Computed values

Calculations on MgCd2Te3 (Cmc21) with HSE06 yield a calculated band gap of 2.20 eV. Calculations on C49 titanium disilicide with PBEsol yield a mean atomic volume of 13.9 A^3/atom. In experiments on TiSi2 (Fddd), the volume is 14.14 Å³/atom (diffraction). Calculations on LiAg3Mg4Zn4Al4O16 (P1) with r²SCAN yield a crystallographic density D_x of 4.59 g cm⁻³, an energy relative to competing phases of 77 meV atom⁻¹ and an atomisation energy per atom of 4.84 eV/atom. With r2SCAN+rVV10, we obtain for gold (P63/mmc) a mean linear thermal expansion coefficient at room temperature within the full quasi-harmonic approximation (r2SCAN) of 14.7 10⁻⁶/K and an absolute ratio of negative- to positive-Grüneisen mode contributions to thermal expansion at room temperature, calculated with r²SCAN of 3 %. When Au (fcc, Fm-3m) is measured, the linear thermal expansion coefficient is 14.2 10⁻⁶/K (293 K). With r²SCAN, we obtain for Ga2Al4O9 (P3c1) an electronic contribution to the dielectric constant from r2SCAN of 3.36. With r²SCAN, we obtain for W3BC (Cmcm) a bulk modulus K of 356 GPa. Calculations on Mo2TcSi (P42/n) with PBEsol yield a magnetic moment per atom of 0.00 Bohr magnetons per atom. With r²SCAN, we obtain for hafnium dioxide (Pbcn) a magnetic moment per atom of 0.00 Bohr magnetons per atom. Calculations on the (114) surface of HfW2B4 (Immm) with r²SCAN yield a specific surface energy of 2.77 J m⁻². With DD-r2SCANH with spin-orbit coupling, we obtain for K2BiInS4 (P2/c) a calculated band gap of 2.58 eV. Calculations on MnNi2Pt3 (Cmmm) with r²SCAN yield a bulk modulus K of 215 GPa. Calculations on CaB2O4 (Pbcn) with HSE06 yield a calculated lowest direct bandgap of 7.31 eV.